First-principles data

Within DFT (r2SCAN), RbKSc2S4 (P-6m2, #187) is found to have a computed min. direct gap of 2.901 eV.
Within DFT-PBEsol, MgCdZn2O4 (Pmm2, #25) is found to have a computed min. direct gap of 0.712 eV.
hexagonal LiO (P6_3/mmc, #194) (+3% shear strain between [0001] and [11-20]) was studied in MVS, where its computed min. direct gap equals 2.819 eV. When unstrained LiO (P63/mmc) is measured, the optical gap is 3.0 eV (powder, 295 K, UV/Vis diffuse reflectance).
Mg2Hg2ZnTe5 (R3m, #160) was studied in hybrid DFT (HSE06), where its computed min. direct gap equals 1.101 eV.
Within hybrid DFT (HSE06), InAl3P2Sb2 (Cm, #8) (+1.5% shear strain between [010] and [001]) is found to have a computed min. direct gap of 1.310 eV, a strain-induced change in total energy of 0.648 meV atom⁻¹ and a τ of 0.535 GPa.
Within HISS, Ge2N2O (Cmc21) (+2% uniaxial strain along [010], other dimensions held) is found to have a computed min. direct gap of 5.399 eV.
Within r²SCAN0, Hg2OS (Cm, #8) is found to have a computed min. direct gap of 1.000 eV.
Ga2Te3 (I4_1md, #109) (+0.75% biaxial strain in the (001) plane) was studied in r²SCAN+D3(BJ), where its computed min. direct gap equals 1.474 eV.
Within SOGGA, Zn2VN3 (Cmc2_1, #36) is found to have a computed min. direct gap of 1.345 eV. In experiments on Zn2VN3 (alloy, P63mc), the band gap is 2.15 eV (film, optical transmittance edge).
CsRb2KF4 (Imm2, #44) was studied in hybrid DFT (HSE06), where its computed min. direct gap equals 6.700 eV.
BaBO3 (P1, #1) (at 1.5 GPa) was studied in hybrid DFT (HSE06), where its computed min. direct gap equals 5.810 eV.
Ga2InAsSb2 (Imm2) (+1.5% uniaxial strain along [001]) was studied in hybrid DFT (HSE06), where its computed min. direct gap equals 0.235 eV.
thortveitite-type Sc2Si2O7 (+1.2% biaxial strain in the (001) plane) was studied in hybrid DFT (HSE06), where its computed min. direct gap equals 6.571 eV.
tetradymite-type Bi2Te2Se (R-3m, #166) (-3% uniaxial strain along [1-100]) was studied in EV93, where its computed min. direct gap equals 0.662 eV. Experimentally, unstrained Bi2Te2Se (kawazulite, rhombohedral tetradymite-type, R-3m) has a band gap of 0.3 eV (single crystal, 295 K, infrared reflectance with Kramers-Kronig analysis).
MgS (R3m, #160) was studied in evGW@r²SCAN, where its computed min. direct gap equals 5.891 eV.
Zn2SCl2 (P-3m1, #164) was studied in HSE06+D3, where its computed min. direct gap equals 3.306 eV.
Within hybrid DFT (HSE06), Sn5SSe2Te2 (R3m, #160) (remark: doubtful: the cells may differ in a second way, such as a distortion that only some of them made, so their differences needn't come from the stated change) is found to have a computed min. direct gap of 0.326 eV.
Within MN12-L, rock-salt MgSe (Fm-3m, #225) is found to have a computed min. direct gap of 4.209 eV. As measured, MgSe (zinc blende, F-43m) has a band gap of 4.05 eV (300 K).
Al3As2Sb (I-4m2, #119) (-4.5% biaxial strain in the (001) plane) was studied in DD-r²SCANH, where its computed min. direct gap equals 2.091 eV.
LiTaN2 (I-42d, #122) was studied in PBE0-1/3, where its computed min. direct gap equals 4.758 eV.
Within MS2, MgZn3Se2Te2 (P3m1, #156) (at 2 GPa) is found to have a computed min. direct gap of 1.235 eV.
Within hybrid DFT (HSE06), Cs2BaCaZnSe4 (Cm, #8) (+2% biaxial strain in the (010) plane) is found to have a computed min. direct gap of 2.534 eV.
BaLi2HfSe3S (Cm, #8) was studied in hybrid DFT (HSE06), where its computed min. direct gap equals 3.442 eV and its hole eff. mass (directional harmonic avg.) equals 0.741 m0.
Within DD-r²SCANH, GeC2N4 (Pn-3m, #224) (on the lattice of SiC2N4) is found to have a computed min. direct gap of 7.862 eV.
K2YO6Cl (Fm-3m, #225) was studied in hybrid DFT (HSE06), where its computed min. direct gap equals 2.598 eV.
CdInPSe (R3m, #160) was studied in hybrid DFT (HSE06), where its computed min. direct gap equals 1.327 eV.
Within hybrid DFT (HSE06), K2PbGeBr6 (R3) (at 1.5 GPa) is found to have a computed min. direct gap of 2.344 eV.
Ti4Ni4In2SbP (I-4, #82) was studied in TASK, where its computed min. direct gap equals 0.594 eV.
Within DFT (LDA), MgIn2SeSTe2 (P1) is found to have a computed min. direct gap of 0.953 eV.
HfSnO4 (I41/amd) was studied in r²SCANh, where its computed min. direct gap equals 4.022 eV.
ordered CaS0.75Se0.25 (P4/mmm, #123) (at 1.5 GPa) was studied in HISS, where its computed min. direct gap equals 3.646 eV.
Mg2Hg2S3Se (R3m, #160) (-3% biaxial strain in the (11-20) plane, other dimensions held) was studied in hybrid DFT (HSE06), where its computed min. direct gap equals 1.195 eV, its strain-induced change in total energy equals 18.68 meV atom⁻¹ and its mean in-plane normal stress in the tension-positive convention equals -4.181 GPa.